Nd2(SO4)3 (C2/c): theory against experiment

Density
- calculated, HSE: 3.97 g/cm³
- calculated, r²SCAN: 4 g/cm³
- lab: 3.96 g/cm³
- lab: 3.961 g/cm³ (296 K, sample not very pure, pycnometry)

Volume
- calculated, r²SCAN: 14.09 Å³/atom
- calculated, HSE: 14.2 Å³/atom
- lab: 13.85 Å³/atom (diffraction)

Formation energy
- calculated, HSE: -2.233 eV/atom
- calculated, r²SCAN: -2.309 eV/atom
- lab: -928.2 kcal/mol, or -2.368 eV/atom (formation enthalpy)